Computed values

ordered Ga₀.₇₅Al₀.₂₅As (space group Pm), +2% biaxial strain in (001), no Poisson relaxation by PET-MAD-S 1.6 (machine-learned potential) -> E(ε) − E(0) 9.166 meV atom⁻¹, mean in-plane stress (negative in compression) 3.085 GPa
cubic Si₃N₄ by PBEsol+D3(BJ) (remark: doubtful: it includes the strain energy of another functional's geometry) -> heat of formation -1.3 eV atom⁻¹; vs expt.: formation enthalpy -776 kJ/mol, or -1.149 eV/atom (powder, oxide melt drop solution calorimetry)
SnSi5Ge6 (space group P3m1) by PBEsol -> V/N 22 Å³/atom
C1 N1 Ti1 Zr1 (space group R3m) by PET-OMat-S (machine-learned potential) -> heat of formation -1.3 eV atom⁻¹
ordered Ga₀.₅Al₀.₅N (space group Pmn2₁) by RPBE -> heat of formation -0.7 eV atom⁻¹
C4 Si2 Ta1 W1 (space group P3m1) by PET-OMat-S (machine-learned potential) -> C44 47.48 GPa, ν_H 0.326, polycrystalline longitudinal sound velocity 6.269 km/s, aggregate shear-wave velocity V_S 3.186 km/s, Θ_D (elastic) 463.6 K
Hf1 S1 Se1 (space group P3m1) by LDA -> V/N 22 Å³/atom
Pb2HfTiO6 (space group Fm-3m), +2% biaxial strain in the (001) plane by r2SCAN -> hole effective mass (harmonic mean over directions) 0.456 m_e, E(ε) − E(0) 10.80 meV atom⁻¹, mean in-plane stress (negative in compression) 6.658 GPa